Q: What does PBEsol+D3(BJ) give for ordered In0.5Ga0.5N (space group P-6m2)?
A: The theoretical band gap is 0.00 eV.
As measured, In0.5Ga0.5N (alloy, wurtzite, P63mc) has a band gap of 1.75 eV (film, 295 K, optical absorption).

Task: estimate the DFT (r2SCAN) result for GaAl2N3 (space group Immm) (-2% biaxial strain in the (001) plane).
Answer: theoretical band gap 3.26 eV
Measurements on GaAl2N3 (alloy, P63mc) find a band gap of 4.87 eV (film, optical transmittance and reflectance).

Task: estimate the HSE06@PBE result for orthorhombic Ca2Si (space group Pnma) (+1.8% shear strain between [100] and [010]).
Answer: theoretical band gap 0.67 eV
As measured, unstrained Ca2Si (Pnma) has a band gap of 0.9 eV (298 K).

Q: What does DFT-PBEsol give for Al2 Ga2 O8 Sn1 (space group C2/m) (+2% isotropic strain within the (100) plane)?
A: The theoretical band gap is 2.62 eV.